Calculated properties

Ti5NbC3 [C2/m], (001) surface by r²SCAN => surface formation energy 2.70 J m-2
CdMgBr4 [#12] by HSE06 => calculated bandgap energy 4.49 eV
zincospiroffite (Zn2Te3O8) by HSE06+D3 => mean atomic volume 14.3 Å^3/atom [expt.: volume 14.82 Å³/atom (diffraction)]
CuBa2S3 [#71] by r²SCAN => formation enthalpy -1.68 eV/atom
BiRh2Y5 [#140] by r2SCAN+rVV10 => contribution of {001} to the surface area of the equilibrium crystal shape (ECS) 21.4 %
AlCoV [#63], (010) surface plane, without spin polarization by PBEsol => surface formation energy 2.24 J m-2
Zr6C5 [C2/m] by PBEsol => formation enthalpy -0.91 eV/atom
WNa3KO5 [#12], (110) surface plane by r2SCAN+rVV10 => ionisation energy I at the semilocal level 5.46 eV, semilocal EA 1.21 eV
VSnO4 [#109] by r2SCAN+U => formation enthalpy -2.18 eV/atom
PbPd2BaAs [#139] by r²SCAN => bulk modulus K 76 GPa
Ho2Ni2In [Cmmm] by r2SCAN+rVV10, with faces that a learned potential relaxed and DFT didn't => E_f (5 nm NP, from slabs relaxed by MLIP, not DFT) -0.360 eV/atom
RhPSe [#198] by r²SCAN => formation enthalpy -0.74 eV/atom